DFT results

At the DFT-PBEsol level, GaPu [#139] shows a density of states within about 0.2 eV of the Fermi level of 2.244 states/eV per atom, a spin polarisation near the Fermi level of 81.34 % and a largest spin moment on one atom of 5.253 μB. According to r2SCAN+D4, aluminium tetraoxycarbide [#36] (+1.5% uniaxial strain parallel to [001]) has a volume of 12.3 Å³/atom. Experiment gives unstrained Al4CO4 (Cmc21) a volume of 12.46 Å³/atom (diffraction). At the PBEsol+DMFT level, ReSnNb$_2$Se$_8$ [#8] (+2.25% uniaxial strain parallel to [010]) shows a calculated band gap of 0.00 eV. At the DFT-r2SCAN level, Pt$_4$Fe$_2$MoCu [#123] shows a density of states within about 0.2 eV of the Fermi level of 0.538 states/eV per atom, a spin polarisation near the Fermi level of -20.84 % and a largest spin moment on one atom of 3.274 μB. According to rev-vdW-DF2, Bi$_4$Cu$_2$Ba [#65] (+1.6% (010) biaxial strain) has a volume of 28.6 Å³/atom. At the DFT-PBEsol level, Sr2Co2O5 [P4/mmm] (remark: doubtful) shows a formation energy of -1.88 eV/atom. At the CHGNet 0.3.0 (machine-learned potential) level, Ni$_5$Pt$_2$Fe$_2$Mn [#123] (-1% uniaxial strain parallel to [100]) shows an energy relative to the unstrained cell of 0.362 meV/atom and a uniaxial stress, positive in tension of -0.981 GPa. According to r2SCAN+rVV10, Al$_6$Rh$_2$NiCo$_2$Ru [#25] has a formation energy of -0.80 eV/atom. At the DFT-r2SCAN level, 15R-ZnS [R3m] (+2.25% shear strain between [1-100] and [11-20]) shows a mean distance to the nearest neighbour of 2.330 Å, a shortest distance from Zn to its first shell of neighbours of 2.328 Å and a longest distance from Zn to its first shell of neighbours of 2.338 Å. According to MS1, ZnPd$_3$Sr$_2$Ge$_4$ [#115] has a density of states within about 0.2 eV of the Fermi level of 0.421 states/eV per atom. According to DFT-HSE06, ordered Cs$_{0.75}$Na$_{0.25}$Se [#71] (at the lattice parameters of Cs$_3$NaTe$_4$) has a calculated band gap of 1.58 eV. At the DFT-PBEsol level, Ni$_7$Fe$_5$ [#12] shows a lattice constant a of 10.52 Å, a lattice constant b of 3.471 Å, a lattice constant c of 7.087 Å, a density of 8.860 g/cm³, a mean distance to the nearest neighbour of 2.447 Å and a β of the conventional cell of 90.60 °. At the BEEF-vdW level, AgLiMnAsTe4 [I-4] shows a density of states within about 0.2 eV of the Fermi level of 0.232 states/eV per atom, a spin polarisation near the Fermi level of 26.17 % and a largest spin moment on one atom of 4.023 μB. At the HISS level, Ti3Mo5 [Imm2] shows a volume of 15.6 Å³/atom. According to DFT-r2SCAN, Bi2AlS4I [C2/m] has a volume of 26.5 Å³/atom. At the DFT-PBEsol level, ordered Sn$_{1.5}$SiGe$_{0.5}$N$_4$ [#8] (at 2.5 gigapascals) shows a mean electron effective mass of 0.27 m_e. At the DFT-PBEsol level, 2H-copper(I) gallium oxide shows a volume of 10.9 Å³/atom. When CuGaO2 (R-3m) is measured, the volume is 11.32 Å³/atom (diffraction). According to DFT-HSE06, ordered FrNa$_{0.5}$Li$_{0.5}$Se [#115] (+1.5% uniaxial strain parallel to [100]) has a volume of 33.1 Å³/atom. At the PET-OMAD-S (machine-learned potential) level, Mg4ZnSe5 [R3m] shows a formation energy of -1.10 eV/atom. According to DFT-HSE06, strontium zincate [#166] (-2% (10$\bar{1}$0) biaxial strain) has a calculated band gap of 3.83 eV. In the lab, SrZnO2 (Pnma) shows a band gap of 3.95 eV (nanostructure, optical absorption edge). According to DFT (LDA), Cd5Hg2Se2Te5 [R3m] (remark: doubtful: it includes the strain energy of another functional's geometry) has a formation energy of -0.27 eV/atom. According to PET-OMat-S (machine-learned potential), Pd$_3$V [#69] (-1% (001) biaxial strain) has a volume of 14.5 Å³/atom. Experiment gives unstrained Pd3V (I4/mmm) a volume of 14.34 Å³/atom (diffraction). According to TASK, ordered Al$_{0.625}$Ga$_{0.375}$N [#21] (-0.75% uniaxial strain parallel to [100]) has a calculated band gap of 3.89 eV. According to DFT-HSE06, SnV [#198] has a calculated band gap of 0.00 eV. At the DFT-r2SCAN level, FeO$_2$Br [#12] shows a density of 5.303 g/cm³, a mean distance to the nearest neighbour of 2.062 Å, a lattice constant a of 5.595 Å, a lattice constant b of 3.196 Å, a lattice constant c of 5.949 Å and a β of the conventional cell of 98.97 °. At the PET-MAD-S 1.6 (machine-learned potential) level, Lu$_4$Ge$_3$ [#220] (at 1.5 gigapascals) shows a volume of 21.7 Å³/atom. At the DFT-PBEsol level, Mn$_6$CrTi$_5$ [#71] (+3% uniaxial strain parallel to [010]) shows a calculated band gap of 0.00 eV. According to DFT-HSE06, ordered Al$_{0.25}$Ga$_{0.75}$SnS [#6] (at 1.5 gigapascals) has a calculated band gap of 0.00 eV. At the PET-OMat-S (machine-learned potential) level, W$_5$AlTa$_4$ [#123] shows a lowest optical phonon at the zone centre (negative if imaginary) of 43.94 cm⁻¹. At the DFT-r2SCAN level, Zn$_4$IrMn [#12] shows a transverse speed of sound in a polycrystal of 2.777 km/s and an elastic Debye temperature of 384.4 K. According to MACE-MPA-0 (machine-learned potential), AlAg$_2$Ti [#123] has a formation energy of -0.03 eV/atom. At the DFT-HSE06 level, PbSnSeTe [#160] shows a calculated smallest direct gap of 0.433 eV.